[revPBE] TiCoNi2Al4 (Pm): calculated band-gap energy = 0.00 eV
[GW (G₀W₀@PBE)] 4H-SiC (P63mc), +1.5% biaxial strain in the (0001) plane: calculated band-gap energy = 3.06 eV [experiment: unstrained SiC (4H, P63mc): band gap 3.2 eV (scanning tunnelling spectroscopy)]